DyPo (Fm-3m): theory against experiment

### Volume
| source | value | notes |
|---|---|---|
| measured | 29.99 Å³/atom | diffraction |
| r2SCAN+rVV10 | 30.79 Å³/atom | calculated |